According to r2SCAN meta-GGA, Zn<sub>3</sub>CdTe<sub>4</sub> (P6<sub>3</sub>mc, no. 186) has a calculated lowest direct bandgap of 1.589 eV. According to r2SCAN+D3(BJ), Hg<sub>2</sub>TeO<sub>3</sub> (Pma2, no. 28) (at a pressure of 1.5 GPa) has a calculated lowest direct bandgap of 2.462 eV. At the DFT (PBEsol) level, CdZn<sub>3</sub>Se<sub>4</sub> (Pm, no. 6) shows a calculated lowest direct bandgap of 0.917 eV. When CdZn3Se4 (alloy, F-43m) is measured, the band gap is 2.46 eV (film, 15 K, photoluminescence). According to r2SCANh, Hg2STe (P3m1) (-2% biaxial strain in the (0001) plane) (remark: doubtful: the k-mesh, or the interpolation on it, may be too coarse) has a calculated lowest direct bandgap of 0.253 eV.